DFT results

rhombohedral BiFeO3, neutral Bi vacancy defect (VBi), 30-atom cell by DFT (PBE) => net spin moment of the cell 1 μB, largest spin moment on one atom 3.440 μB
monoclinic CoGe, (100)-oriented surface, 11.6 Å film by DFT (PBE) => calculated band gap 0.00 eV; vs experimental value: bulk CoGe (P213): band gap 0 eV (metallic, no gap)
ordered LaMg0.25Zn0.75 (Im-3m, cubic) by PET-MAD-S 1.6 (machine-learned potential) => formation energy -0.24 eV/atom
V2TaMoSi4 (Pmm2, orthorhombic), Zr at the vanadium position (Zr_V) (next to 6 Si, 4 Ta and 2 V), 25% Zr by RPBE => density of states within about 0.4 eV of the Fermi level 0.575 states/eV per atom
Ta2O5 (Pmmn, orthorhombic), (010)-oriented surface, 13.0 Å film by HSE06@PBE => calculated band gap 2.77 eV; vs experimental value: bulk Ta2O5 (phase not stated): band gap 3.9 eV
NiCu2 (Immm), (001) surface, 11.2 Å film by PW91 (remark: doubtful: it includes the strain energy of another functional's geometry) => surface energy 1.62 J/m2
orthorhombic BaTiO3 by HSE06 hybrid DFT => calculated widest gap near the Fermi level 3.853 eV, calculated gap between filled and empty levels 3.853 eV; vs experimental value: BaTiO3 (perovskite): band gap 3.2 eV (approximate, undoped)
ZrGeO4 (F222, orthorhombic), As at the O position (AsO) (3-fold site), under +1.5% of biaxial strain in the (110) plane (on the ordered crystal's own axes), 1 in 20 by HSE06@PBE => calculated gap between filled and empty levels 1.793 eV, net spin moment of the cell 1 μB, largest spin moment on one atom 0.305 μB
NbSe2, 2D form by rSCAN => work function 5.70 eV
Ti2Ag (I4/mmm), (001) surface, 5.9 Å film by LDA (VWN) (remark: doubtful: it includes the strain energy of another functional's geometry) => surface energy 3.01 J/m2
rock-salt ScN (Fm-3m), neutral Sc vacancy, 32-atom cell, N-rich by DFT-LDA (remark: doubtful: it includes the strain energy of another functional's geometry) => formation energy 5.31 eV
NaBiO2 (C2/c, monoclinic) by DFT-LDA => calculated band gap 1.10 eV
InAlPSb (P3m1, trigonal) by DFT (PBE) => lowest optical phonon at the zone centre (negative if imaginary) 48.88 cm⁻¹
Sc2GaN3 (I4/mmm, tetragonal), (001)-oriented surface, 6.6 Å film by DFT (PBEsol) => mean distance to the nearest neighbour 2.098 Å, distance between the film's outermost nuclei 4.232 Å, shortest distance between two atoms 2.080 Å
ScAlIn2O6 (R3, rhombohedral) by MACE-MPA-0 (machine-learned potential) => elastic constant C44 75.04 GPa, highest zone-centre vibration of the computed cell 616.5 cm⁻¹, energy of mixing from ScIn3O6 and ScAl3O6 in the R3 structure 30.91 meV/atom, Poisson's ratio (Hill average) 0.302, longitudinal speed of sound in a polycrystal 6.944 km/s, transverse speed of sound in a polycrystal 3.697 km/s
AuI (P4_2/ncm, tetragonal), 2D form, 1 layer by HSEsol => calculated smallest direct gap 2.909 eV
B2 RuTi (Pm-3m, cubic) by revPBE => density of states within about 0.2 eV of the Fermi level 0.259 states/eV per atom, mean Fermi velocity 7.002 10⁵ m/s
Tl3AsSe2S (Cm, monoclinic), (010)-oriented surface, 4.8 Å film by SevenNet-l3i5 (machine-learned potential) => surface energy 0.10 J/m2
NiIr3 (Pm-3m, cubic) by DFT (PBE) => net magnetic moment 0.39 μB/atom
Al5InP3As3 (Cm), (010) surface, 17.9 Å film by HSE06@PBE => calculated smallest direct gap 2.189 eV
α-LiAlO2, (10-10)-oriented surface, 8.2 Å film by PW91 => work function 6.06 eV
NbRu3 (P4/mmm, tetragonal), Cu at the Ru position (CuRu) (site 2 of 2), under -1.6% of biaxial strain in the (001) plane, 8.33% Cu by DFT (PBEsol) => density of states within about 0.4 eV of the Fermi level 0.945 states/eV per atom
ordered Ga0.5Al1.5O3 (Cm, monoclinic), neutral O vacancy defect (VO) (site 2 of 6), 30-atom cell by DFT (PBE) => mean outward shift of the defect site's first shell of neighbours -0.148 Å, largest shift of a host atom 0.497 Å
WMoN (I-4m2) by r2SCAN meta-GGA => density of states within about 0.4 eV of the Fermi level 0.585 states/eV per atom
Sn3PbS4 (Pm-3m, cubic) by DFT-LDA => volume 23.6 Å³/atom
NbC (P6_3/mmc, hexagonal), (10-10)-oriented surface, 5.4 Å film by r2SCAN meta-GGA => surface energy 2.50 J/m2; vs experimental value: NbC (Fm-3m): mean surface energy 2.35 J/m²
WMoS4 (Pm), sheet, 2 layers by HSE06@PBE => calculated band gap 1.78 eV; vs experimental value: WMoS4 (alloy, P63/mmc): band gap 2.2 eV (1 layer, 300 K, scanning tunnelling spectroscopy)
Pd, (111) film, about 13 Å thick, with Ru for the outermost Pd by DFT (PBEsol) => mean distance to the nearest neighbour 2.672 Å, height between the outermost atoms 10.99 Å, distance from a replaced site to the nearest atom of the rest of the film 2.637 Å
ScBi2FeO6 (R3, rhombohedral) by SevenNet-0 (machine-learned potential) (remark: not the ground state) => bulk modulus 79 GPa
Mg2GeSiO6 (R3, rhombohedral), neutral interstitial O (O_i), 40-atom cell, from the pure elements by MS2 (remark: doubtful: it includes the strain energy of another functional's geometry) => formation energy 2.19 eV
Ge5Si7 (P3m1, trigonal), P at the Si position (PSi) (site 4 of 7), 1 in 21 by PW91 (remark: doubtful) => net spin moment of the cell 0.395 μB, largest spin moment on one atom 0.022 μB
anti-CdI2-type Ti2O (P-3m1), (11-20) surface, 4.5 Å film by DFT (PBE) => work function 3.29 eV